Simulation summary

monoclinic hafnium titanate in P2_1, no. 4, -1.5% equibiaxial strain in (001); PBEsol; calculated band-gap energy: 2.56 eV [experiment: HfTiO4 (orthorhombic, Pbcn): optical gap = 3.42 eV (film, annealed, indirect allowed transition, XPS Hf:Ti 0.38:0.62, optical absorption)]
Li2BiNbO6 in R-3; LDA (VWN); calculated band-gap energy: 1.22 eV
tetragonal Hf3O8Zr in P-4m2, no. 115, (100) plane strained biaxially by -1.5%, remaining dimensions unchanged; mBJ; calculated band-gap energy: 5.43 eV
Ag2H2PCl in Pm, -0.5% biaxial strain in the (100) plane; PBE+D3(BJ); calculated band-gap energy: 0.85 eV
LaYAl2O6 in R32, +1.6% biaxial strain in the (0001) plane; PBE; calculated band-gap energy: 4.51 eV
Sb2S3 in R-3m; PBEsol0; calculated band-gap energy: 1.11 eV [experiment: Sb2S3 (orthorhombic stibnite, Pnma): band gap = 1.7 eV (single crystal, optical absorption)]
tetragonal CuMo2Ru in P4mm, no. 99; LDA; calculated band-gap energy: 0.00 eV
monoclinic GeN4Sn2 in P2_1/m, no. 11, shear strain of +1.8% between the [100] and [010] directions; PBEsol; calculated band-gap energy: 0.54 eV
cubic aluminium nitride in F-43m, no. 216; PBE0+D4; calculated band-gap energy: 5.26 eV [experiment: band gap = 5.34 eV (zinc blende, indirect)]
aluminium antimonide, ε = +1.6% along [110], all other strain components zero; PBE0; calculated band-gap energy: 2.35 eV [experiment: unstrained AlSb (sphalerite, F-43m): band gap = 1.6 eV (298 K)]
monoclinic Hf2Se5Te3Zr2 in Pm, no. 6, (100) plane strained biaxially by +2.4%, remaining dimensions unchanged; LDA; calculated band-gap energy: 0.00 eV
hcp hafnium metal in P6_3/mmc, no. 194; MS2; calculated band-gap energy: 0.00 eV [experiment: band gap = 0 eV (hcp, a metal, no gap)]
rhombohedral C2SiZr in R3m, no. 160, +0.75% strain applied along the [0001] axis; LDA; calculated band-gap energy: 0.87 eV
monoclinic PtS4V in P2/m, no. 10, pressure: 0.5 GPa; r2SCAN+D3(BJ); calculated band-gap energy: 0.00 eV
orthorhombic NbTa5 in Pmmm, no. 47; LDA; calculated band-gap energy: 0.00 eV
orthorhombic MoNbO5 in Amm2, no. 38, -1.2% equibiaxial strain in (001); PBEsol; calculated band-gap energy: 0.00 eV
Ni3Al2Sb2 in Cm, +2.4% shear strain between [001] and [010]; PBE; calculated band-gap energy: 0.00 eV
TiWO5 in Pm; GLLB-SC; calculated band-gap energy: 2.85 eV
tetragonal Co6NbTa in P4/mmm, no. 123, (100) plane strained biaxially by +2.4%, remaining dimensions unchanged; LDA; calculated band-gap energy: 0.00 eV
triclinic Be4La2O10ScY in P1, no. 1, -3% strain applied along the [001] axis; PBEsol; calculated band-gap energy: 4.25 eV
SnGeSe2, sheet, +3.6% biaxial strain in its plane; LDA; calculated band-gap energy: 0.99 eV
tetragonal GaNbO6Pb2 in P4/mmm, no. 123; vdW-DF-cx; calculated band-gap energy: 1.21 eV
hexagonal MoSe4W in P-6m2, no. 187, pressure: 4 GPa; GW (G0W0 from PBE); calculated band-gap energy: 1.05 eV [experiment: Mo0.5W0.5Se2 (monolayer, P63/mmc): optical gap = 1.57 eV (monolayer, 300 K, photoluminescence)]
rhombohedral HgPbTe2 in R3m, no. 160, (0001) plane strained biaxially by +3.6%, remaining dimensions unchanged; HSE06@PBE; calculated band-gap energy: 0.56 eV
Sn2GeC in I212121, +1.2% biaxial strain in the (001) plane; RPBE; calculated band-gap energy: 0.00 eV
Ag6InPb in P4/mmm; LDA; calculated band-gap energy: 0.00 eV
orthorhombic PtSi4Ti in Amm2, no. 38; LDA; calculated band-gap energy: 0.00 eV
rhombohedral S7SeSn4 in R3m, no. 160; PBE; calculated band-gap energy: 0.97 eV
rhombohedral Al3GaO8Zn2 in R-3m, no. 166; PBE; calculated band-gap energy: 3.42 eV
rhombohedral Al3InO6 in R3, no. 146; PBE0@PBE; calculated band-gap energy: 6.21 eV
tetragonal silicon(IV) selenide in I-42d, no. 122; HSE06@PBE; calculated band-gap energy: 3.35 eV [experiment: SiSe2 (phase not stated): band gap = 2.4 eV]
GeSiCSn in Pmm2; WC; calculated band-gap energy: 0.00 eV